| compound | space group | system | theory | remark | result | experiment |
|---|---|---|---|---|---|---|
| HfTi$_3$O$_8$ | C2/m, monoclinic | uniaxially strained by -1.6% along [001] | PET-OMat-S (machine-learned potential) | - | volume 11.1 Å³ per atom | - |
| Ru$_2$NiAl | Fm$\bar{3}$m, cubic | - | SevenNet-l3i5 (machine-learned potential) | without LO-TO splitting | top optical phonon 274 cm⁻¹ | - |
| Cu$_2$SnTe$_3$ | Cc, monoclinic | - | r²SCAN | - | volume 28.7 Å³ per atom | - |
| Al$_2$SeS | P$\bar{6}$m2, hexagonal | - | optB88-vdW | doubtful: it includes the strain energy of another functional's geometry | energy of formation -0.95 eV per atom | - |
| MgInAlO$_4$ | R3m, rhombohedral | under 1.5 GPa pressure | GGA-PBEsol | - | lattice constant a 3.276 Å; lattice constant c 25.10 Å; density 4.916 g/cm³; mean distance to the nearest neighbour 1.938 Å; shortest distance from Mg to its first shell of neighbours 1.955 Å; longest distance from Mg to its first shell of neighbours 1.980 Å | - |
| CuPt-ordered InGaSb$_2$ | - | under biaxial strain of -1% in the (0001) plane | GGA-PBEsol | - | energy relative to the unstrained cell 2.017 meV/atom; mean in-plane stress, positive in tension -1.008 GPa | - |
| CaZn$_2$S$_2$Te | Imm2, orthorhombic | - | r²SCAN+D3(BJ) | doubtful: it includes the strain energy of another functional's geometry | energy of formation -1.12 eV per atom | - |
| TiNbAlC | P$\bar{3}$m1, trigonal | - | GGA-PBEsol | - | volume 14.0 Å³ per atom | - |
| Pb$_3$SnTi$_2$O$_9$ | Cmmm, orthorhombic | under 1.5 GPa pressure | GGA-PBEsol | doubtful | mean electron mass 1.17 electron masses | - |
| Al2NP | P3m1 | - | GGA-PBE | - | density 2.690 g/cm³; mean distance to the nearest neighbour 2.054 Å; lattice constant a 3.504 Å; lattice constant c 11.49 Å; mean distance from the Al site to its first shell of neighbours 2.136 Å | - |
| WMoS4 | P-6m2 | - | PBE+D3(BJ) | - | volume 17.4 Å³ per atom | - |
| L12 CoNi$_3$ | Pm$\bar{3}$m, cubic | - | GGA-PBEsol | - | volume 10.4 Å³ per atom | - |
| Na3LiZn2S4 | Imm2 | at 10 GPa | LDA | - | mean electron mass 0.26 electron masses | - |
| orthorhombic MnCoSi | Pnma, orthorhombic | - | GGA-PBE | - | density of states within about 0.4 eV of the Fermi level 0.650 states/eV per atom; spin polarisation near the Fermi level -25.19 %; largest spin moment on one atom 2.929 μB | ordered moment = 2.2 μB (for Mn, roughly, in the non-collinear state) |
| gamma-CuBr | - | - | PBEsol+D3(BJ) | - | calculated band gap 0.47 eV | band gap = 2.94 eV (cubic, 300 K, direct) |
| Ga6As5Sb | Cm | - | GFN1-xTB (tight binding) | - | volume 24.9 Å³ per atom | - |
| MoAg | Cmmm, orthorhombic | - | AM05 | - | volume 15.7 Å³ per atom | - |
| Hg4SeTe3 | P3m1 | - | GGA-PBE | without LO-TO splitting | top optical phonon 148 cm⁻¹ | - |
| GeSe | - | 2D sheet | r²SCAN | doubtful: it relaxed to a cell whose proportions differ from the given one's by over 8% | ionization potential 5.11 eV | - |
| Ho18Co5Sn4 | Pm | - | GGA-PBE | - | lattice constant a 8.611 Å; lattice constant b 3.622 Å; lattice constant c 22.42 Å; β of the conventional cell 100.9 ° | - |
| half-Heusler HfNiSi | - | - | GGA-PBEsol | doubtful | bulk modulus 168 GPa | - |
| SnPtS$_4$ | P2/m, monoclinic | - | PBE+D3(BJ) | - | hole mass (harmonic mean over directions) 0.500 m_e | - |
| In$_3$GaAl$_2$N$_6$ | P3m1, trigonal | under biaxial strain of -2.4% in the (11$\bar{2}$0) plane | GGA-PBEsol | - | hole mass (harmonic mean over directions) 0.381 m_e; energy relative to the unstrained cell 14.26 meV/atom; mean in-plane stress, positive in tension -7.109 GPa | - |
| ZrGe | Fm$\bar{3}$m, cubic | - | LDA | - | elastic constant C44 25.68 GPa; Poisson's ratio (Hill average) 0.314; longitudinal speed of sound in a polycrystal 5.308 km/s; transverse speed of sound in a polycrystal 2.762 km/s; elastic Debye temperature 343.2 K | - |
| Ca$_2$Ni$_6$P$_5$ | I4/mmm, tetragonal | uniaxially strained by -1.5% along [001] | GGA-PBEsol | - | lattice constant a 3.843 Å; lattice constant c 23.24 Å; density 5.683 g/cm³; mean distance to the nearest neighbour 2.349 Å; shortest distance from Ca to its first shell of neighbours 2.936 Å; longest distance from Ca to its first shell of neighbours 2.987 Å | - |
| high-temperature Ru$_2$Ge$_3$ | - | - | mBJ | - | mean electron mass 1.91 electron masses | - |
| 21R-SiC | - | applied [0001]–[1$\bar{1}$00] shear of +2.25% | GGA-PBEsol | - | hole mass (harmonic mean over directions) 0.623 m_e; energy relative to the unstrained cell 2.625 meV/atom; shear stress 3.611 GPa | unstrained SiC (4H, P63mc): hole mass = 1 m_e (density-of-states) |
| BeCdSi$_2$P$_4$ | I$\bar{4}$, tetragonal | under 12 GPa pressure | GGA-PBE | doubtful | static permittivity 12.0 | - |
| Cr$_3$PtSeTe$_3$ | P3m1, trigonal | - | GGA-PBEsol | - | energy of formation -0.02 eV per atom | - |
| In3GaSbP3 | R3m | -0.5% biaxial strain in the (0001) plane | r²SCAN | - | calculated band gap 0.41 eV | - |
| CuAu-I-type Ga$_2$SbAs | - | - | GGA-PBEsol | - | volume 25.8 Å³ per atom | - |
| ZrSnS$_4$ | P$\bar{4}$m2, tetragonal | - | SCAN | doubtful | density of states within about 0.2 eV of the Fermi level 0.069 states/eV per atom | - |